DFT results

trigonal Mo3ReS5Se3 (space group P3m1, trigonal), ε_biax = -1.6% in the (0001) plane / PBE+D3(BJ) / electronic density of states near the Fermi level (within about 0.4 eV): 0.255 states/eV per atom / spin polarisation in the vicinity of the Fermi level: 13.47 % / maximum local spin moment: 0.251 Bohr magnetons / energy difference ΔE with respect to the unstrained lattice: 6.246 meV atom⁻¹ / mean in-plane stress σ∥ (positive = tensile): -3.287 GPa
monoclinic Pt3Ni5Si8 (space group Cm, monoclinic) / PET-OMat-S (machine-learned potential) (remark: without LO-TO splitting) / highest Γ-point phonon frequency: 406 cm⁻¹
Si3As3N (space group P63/m), +3% biaxial strain in the (0001) plane / DFT (PBEsol) (remark: doubtful: the gap is so narrow that the bands may be crossed or inverted) / calculated Eg (direct): 1.006 eV
orthorhombic In2Ga2SeTe3 (space group Fmm2, orthorhombic), ε_biax = +1.2% in the (001) plane / DFT (PBE) (remark: without LO-TO splitting) / highest Γ-point phonon frequency: 231 cm⁻¹
orthorhombic MnCoPtNi (space group Pmmm, orthorhombic), +4.5% equibiaxial strain in (001), other strain components zero / vdW-DF2 / electronic density of states near the Fermi level (within about 0.2 eV): 1.118 states/eV per atom / average band velocity magnitude at EF: 2.876 10⁵ m/s / spin polarisation in the vicinity of the Fermi level: -64.22 % / maximum local spin moment: 3.852 Bohr magnetons / energy difference ΔE with respect to the unstrained lattice: 41.31 meV atom⁻¹ / mean in-plane stress σ∥ (positive = tensile): 9.502 GPa
orthorhombic Nb2WCrN4 (space group Pmm2, orthorhombic) / PET-OMat-S (machine-learned potential) / average volume per atom: 10.2 Å³ per atom
monoclinic Y2In3BN6 (space group Cm, monoclinic) / DFT (r2SCAN) / ρ: 5.865 g/cm³ / average nearest-neighbor distance: 2.004 Å / a: 12.36 Å / length of lattice vector b: 3.334 Å / unit-cell parameter c: 9.044 Å / conventional unit-cell parameter β: 110.3 °
trigonal CdZn3S4 (space group P3m1, trigonal) / PET-MAD-S 1.6 (machine-learned potential) (remark: without LO-TO splitting) / highest Γ-point phonon frequency: 340 cm⁻¹
trigonal NbSi7C8 (space group P3m1, trigonal), ε_biax = +1.5% in the (0001) plane / DFT (PBEsol) / εzz (z normal to the (0001) plane): -0.402 %
monoclinic HfTiIr2Si4 (space group Pm, monoclinic) / MACE-MPA-0 (machine-learned potential) (remark: doubtful: it relaxed to a cell whose proportions differ from the given one's by over 8%) / average volume per atom: 14.8 Å³ per atom
SnO2 (space group P6222) / DFT (PBEsol) / average volume per atom: 22.6 Å³ per atom [experiment: SnO2 (P42/mnm): volume = 11.92 Å³/atom (diffraction)]
orthorhombic ZrTiSi2 (space group Pmn2_1, orthorhombic), ε_biax = -2.4% in the (001) plane / DFT (PBE) / maximum first-shell Zr–neighbour separation r_max: 2.923 Å / εzz (z normal to the (001) plane): 1.284 %
trigonal InAlAsSb (space group P3m1, trigonal) / SCAN / calculated energy gap: 0.00 eV
monoclinic hafnium silicate (space group C2, monoclinic) / HSE06@PBE / calculated energy gap: 6.22 eV [experiment: HfSiO4 (amorphous): band gap = 6.0 eV]
orthorhombic In3Ga2N3As2 (space group Imm2, orthorhombic) / PET-OMat-S (machine-learned potential) / min. optical phonon freq. at Γ (imag. as negative): 28.48 cm⁻¹
LuNi4P2 (space group P42/mnm) / DFT (PBEsol) / a: 6.941 Å / unit-cell parameter c: 3.545 Å / ρ: 9.173 g/cm³ / average nearest-neighbor distance: 2.329 Å / shortest Lu–neighbor distance in the first coordination shell: 2.746 Å / maximum first-shell Lu–neighbour separation r_max: 3.103 Å [experiment: a = 7.047, c = 3.583 Å (powder X-ray diffraction)]